Computed values

formula  space group  system  measured  theory  remark  result
Pt₂Pd₃Si₄  P3m1, trigonal  under an applied pressure of 10 GPa  -  DFT (LDA)  -  electronic density of states near the Fermi level (within about 0.2 eV) 0.348 states/eV per atom
Mg₃Y₃CuSi₂  P6̄2m, hexagonal  -  -  DFT (r2SCAN)  -  lowest ω_opt(Γ) (< 0 if imaginary) 116.5 1/cm
Gd2Rh3Al  R-3m  -  -  DFT (r2SCAN)  -  polycrystalline transverse sound velocity 2.201 km/s; Θ_D (elastic) 281.0 K
ordered ZnS₀.₇₅Te₀.₂₅  Pm, monoclinic  -  -  DFT (PBEsol)  -  lowest ω_opt(Γ) (< 0 if imaginary) 46.20 1/cm
MoSe₂  P6̄m2, hexagonal  under an applied pressure of 2 GPa  MoSe2 (P63/mmc) at ambient pressure: smallest direct gap 1.47 eV (single crystal, optical absorption)  DFT (PBEsol)  -  calculated direct band gap 1.554 eV
CaMn₂O₃  Cmmm, orthorhombic  -  -  DFT (PBEsol)  -  atomic volume 11.6 Å³/atom
Rb₂OsRuF₁₂  C2, monoclinic  -  -  DFT (PBEsol)  -  atomic volume 20.7 Å³/atom
GeSnO₂I₂  P4mm, tetragonal  -  -  DFT (r2SCAN)  -  electronic density of states near the Fermi level (within about 0.2 eV) 0.339 states/eV per atom
ZrCoNi6  P4/mmm  -  -  DFT (PBEsol)  -  elastic constant C13 169.8 GPa; elastic constant C33 283.8 GPa; elastic constant C44 121.9 GPa; max. atomic spin moment m_s 1.907 μ_B; ν_H 0.318; polycrystalline longitudinal sound velocity 5.932 km/s
Zr4Co3NiSi4  I-42m  +1.5% biaxial strain in the (001) plane  -  DFT (PBEsol)  -  lattice parameter a 5.843 Å; c-axis lattice parameter 11.38 Å; ρ_calc 6.093 g/cc; average nearest-neighbor distance 2.499 Å; shortest Co–X distance (X in the first shell) 2.494 Å; longest center-to-vertex distance in the Co coordination polyhedron 2.511 Å
Ag₉Al₅Si  R3, rhombohedral  -  -  BLYP  doubtful: it includes the strain energy of another functional's geometry  formation energy per atom 0.03 eV per atom
EuPd₅  P6/mmm, hexagonal  under biaxial strain of +0.5% in the (0001) plane  -  DFT (PBEsol)  -  lattice parameter a 5.313 Å; c-axis lattice parameter 4.362 Å; ρ_calc 10.65 g/cc; average nearest-neighbor distance 2.728 Å; shortest Pd–X distance (X in the first shell) 2.656 Å; longest center-to-vertex distance in the Pd coordination polyhedron 2.666 Å
Ta₂SiSeTe  P3m1, trigonal  -  -  r2SCAN+D3(BJ)  -  formation energy per atom -0.48 eV per atom
RbNbO3  R3m  -  -  mBEEF  -  formation energy per atom -2.71 eV per atom
CdSnZn₂O₄  Imm2, orthorhombic  -  -  SevenNet-0+D3(BJ) (machine-learned potential)  -  lowest ω_opt(Γ) (< 0 if imaginary) -113.2 1/cm
Gd3FeIn  Pm-3m  -  -  DFT (PBEsol)  -  ρ_calc 8.294 g/cc; average nearest-neighbor distance 2.733 Å; lattice parameter a 5.048 Å; average Gd-site bond length (2 nearest neighbors) 2.524 Å